First-principles data

When ordered Mg$_{0.875}$Zn$_{0.125}$O in P2/m, No. 10 (at 3 gigapascals) is calculated with PBE+D3(BJ), the volume is 9.4 Å³ per atom.
When LiMg6GaO8 in P4/mmm (+1% uniaxial strain along [110]) is calculated with DFT (PBE), the energy relative to the unstrained cell is 0.701 meV/atom and the uniaxial stress, positive in tension is 2.630 GPa.
We ran DFT (PBE) on a 2D sheet of lead monoxide (remark: without LO-TO splitting) and found that its highest zone-center phonon is 461 cm⁻¹.
We ran DFT (PBEsol) on RuTi in P-6m2, No. 187 and found that its density of states within about 0.2 eV of the Fermi level is 0.973 states/eV per atom and its mean Fermi velocity is 3.810 10⁵ m/s.
We ran PBE0 on CdZnS2 in P3m1 and found that its computed band gap is 3.01 eV.
When ordered Ga$_{0.2}$Al$_{0.8}$Sb in R3m, No. 160 (-0.75% (0001) biaxial strain) is calculated with DFT (PBE), the volume is 29.9 Å³ per atom.
When SiS2 in P3121 is calculated with DFT (PBEsol), the volume is 21.0 Å³ per atom. Experiment gives SiS2 (I-42d) a volume of 21.34 Å³/atom (diffraction).
When ordered Zr$_{0.75}$Ti$_{0.25}$O$_2$ in Amm2, No. 38 is calculated with optB88-vdW, the electron effective mass is 2.37 electron masses.
We ran CHGNet 0.3.0 (machine-learned potential) on AlBi2FeO6 in P4/mmm (remark: without LO-TO splitting) and found that its highest zone-center phonon is 637 cm⁻¹.
When Sn$_2$HfBa$_3$O$_9$ in Cmmm, No. 65 is calculated with DFT (PBEsol), the electron effective mass is 0.29 electron masses.
We ran DFT (PBEsol) on TiSnBa$_2$O$_6$ in P4/mmm, No. 123 (-0.5% (110) biaxial strain) and found that its lattice constant a is 4.053 Å, its lattice constant c is 8.035 Å, its density is 6.760 g/cm³, its mean distance to the nearest neighbour is 2.155 Å, its shortest distance from Ba to its first shell of neighbours is 2.809 Å and its longest distance from Ba to its first shell of neighbours is 2.898 Å.
We ran DFT (PBE) on Cu$_7$Ni in Cmmm, No. 65 (at 4 gigapascals) and found that its volume is 11.6 Å³ per atom.
When SnGeO4 in Pmn21 is calculated with DFT (PBE), the volume is 11.3 Å³ per atom.
When Cs$_2$PNO$_6$ in Pm, No. 6 is calculated with GLLB-SC (remark: doubtful), the electron effective mass is 4.55 electron masses.
When CuNa$_2$LiTe$_2$ in P-6m2, No. 187 is calculated with r²SCAN+D3(BJ)-ATM (remark: doubtful), the hole mass (harmonic mean over directions) is 0.249 m_e.
We ran PBE+D3(BJ) on Mo4S4SeTe3 in Pm and found that its electron effective mass is 0.67 electron masses.